{"formula": "monoclinic PbCd2ZnSe4 (lead cadmium zinc selenide)", "sg": "Cm", "xc": "PBEsol", "calculated VBM–CBM gap [eV]": 0.2}
{"formula": "rhombohedral H4MnBi3NS6", "sg": "R3", "xc": "PBEsol", "lowest optical-branch frequency at the BZ center (negative for an imaginary mode) [cm⁻¹]": 45.33}
{"formula": "alpha-AgGaO2", "sg": "R-3m", "measured": "AgGaO2 (Pna21): volume 13.59 Å³/atom (293 K, diffraction)", "xc": "LAK", "volume [Å3/atom]": 13}
{"formula": "Mg2GeO4", "sg": "I-42d", "case": "-1.5% biaxial strain in the (001) plane", "xc": "PBEsol", "strain-induced change in total energy [meV per atom]": 2.008, "mean in-plane stress (negative in compression) [GPa]": -1.704}